{"formula": "CuAu-ordered Ga0.5Al0.5As", "sg": "P-4m2, No. 115", "case": "-2.25% biaxial strain parallel to (100)", "xc": "DFT (r2SCAN)", "remark": "without LO-TO splitting", "top optical phonon [cm-1]": 386}
{"formula": "Ca4N2ClI", "sg": "R-3m", "case": "+1.2% biaxial strain in the (11-20) plane", "xc": "hybrid DFT (HSE06)", "remark": "without LO-TO splitting", "top optical phonon [cm-1]": 490}
{"formula": "W5RuN6", "sg": "P-6m2, No. 187", "xc": "DFT (PBEsol)", "remark": "without LO-TO splitting", "top optical phonon [cm-1]": 647}
{"formula": "SrSi2-type BaSi2", "case": "-2% biaxial strain parallel to (111)", "xc": "hybrid DFT (HSE06)", "remark": "without LO-TO splitting", "top optical phonon [cm-1]": 398, "experiment": "BaSi2 (orthorhombic, Pnma): highest zone-centre phonon = 486 cm⁻¹ (film, Raman microscopy)"}